Computed values

[PBE] Mg3Y2As4 (space group P-43m): formation energy = -0.76 eV/atom
[PBEsol] Co1 Lu1 Rh1 (space group Imma), -3% isotropic strain within the (001) plane: magnetic moment = 0.20 μB/atom
[PBEsol] Ca1 O4 Sr1 V1 (space group I4mm): lattice constant a = 3.743 Å, lattice constant c = 12.29 Å, density = 4.679 g/cm³, mean distance to the nearest neighbour = 2.043 Å
[PBEsol] Pt1 Rh1 (space group P4/mmm), +1.6% isotropic strain within the (110) plane: strain normal to the (110) plane = -1.768 %
[PET-OMat-S (machine-learned potential)] HfTi4N5 (space group I4/m): elastic constant C44 = 128.0 GPa, Poisson's ratio (Hill average) = 0.267, longitudinal speed of sound in a polycrystal = 7.955 km/s, transverse speed of sound in a polycrystal = 4.485 km/s, elastic Debye temperature = 687.3 K
[PBEsol] K1 Li1 N2 Sn1 (space group P-4m2): lattice constant a = 3.697 Å, lattice constant c = 6.218 Å, density = 3.767 g/cm³, mean distance to the nearest neighbour = 2.243 Å, shortest distance from Li to its first shell of neighbours = 2.104 Å, longest distance from Li to its first shell of neighbours = 2.104 Å
[LDA] Al1 C2 Pb1 Y6 (space group P4/mmm), -3% isotropic strain within the (001) plane: lattice constant a = 4.659 Å, lattice constant c = 9.715 Å, density = 6.235 g/cm³, mean distance to the nearest neighbour = 2.543 Å, shortest distance from Y to its first shell of neighbours = 2.331 Å, longest distance from Y to its first shell of neighbours = 2.443 Å
[PBE] ZrMn6Al6 (space group Immm): formation energy = -0.27 eV/atom
[r2SCAN+rVV10] In3GaP4 (space group P-43m), on the lattice of In3GaAs4: calculated band gap = 0.75 eV [lab value: In0.75Ga0.25P (P63mc): band gap 1.6 eV (nanostructure, 10 K, photoluminescence assigned to band-to-band emission)]
[PBE] Ge2N2O (space group Cmc21): volume = 14.4 Å³/atom [lab value: volume 13.68 Å³/atom (diffraction)]
[PET-OMAD-S (machine-learned potential)] Bi1 Sb1 Te3 (space group C2): formation energy = -0.07 eV/atom
[CHGNet 0.3.0 (machine-learned potential)] F4 In1 Mn1 (space group P-43m) (remark: not the ground state; without LO-TO splitting): highest zone-center phonon = 479 cm-1
[PBEsol] Co1 Ni1 Si4 (space group P4/mmm), -2.4% [100] uniaxial strain, lateral dimensions fixed: calculated band gap = 0.00 eV
[revPBE] C1 N4 Ta2 V3 (space group P3m1), +2.4% isotropic strain within the (10-10) plane: density of states within about 0.2 eV of the Fermi level = 0.394 states/eV per atom
[LDA] 1T-CrS2: density of states within about 0.2 eV of the Fermi level = 0.746 states/eV per atom, mean Fermi velocity = 2.422 10⁵ m/s, spin polarisation near the Fermi level = 82.46 %, largest spin moment on one atom = 2.046 μB
[PBE+U] CoVP2O8 (space group P21/m): magnetic moment = 0.17 μB/atom
[PET-OMat-S (machine-learned potential)] Fe1 Mn1 Ni9 Pd1 (space group Amm2): formation energy = -0.06 eV/atom
[RPBE] Co1 Ni2 Si6 (space group I4/mmm), shear strain of +2.25% between the [001] and [100] directions: calculated band gap = 0.00 eV
[r2SCAN] Li2 Pd1 S2 (space group Immm): calculated band gap = 0.86 eV
[PBEsol] Ti2CO2 (space group I-4m2), +2% uniaxial strain along [100]: calculated band gap = 0.82 eV
[SevenNet-0 (machine-learned potential)] Ni1 Pd2 Pt1 Si4 (space group Pm): lowest optical phonon at the zone centre (negative if imaginary) = 50.70 cm⁻¹
[PBEsol] rock-salt InN, in the ScN lattice: shear modulus (Hill average) = 145.0 GPa, Young's modulus (Hill average) = 374.8 GPa, elastic constant C11 = 508.8 GPa, elastic constant C12 = 196.3 GPa, elastic constant C44 = 138.0 GPa
[PBEsol] Mg2TiSiO6 (space group R3): electron effective mass = 2.08 m_e
[PBE] Al1 As1 Ga2 Sb2 (space group Imm2): calculated smallest direct gap = 0.599 eV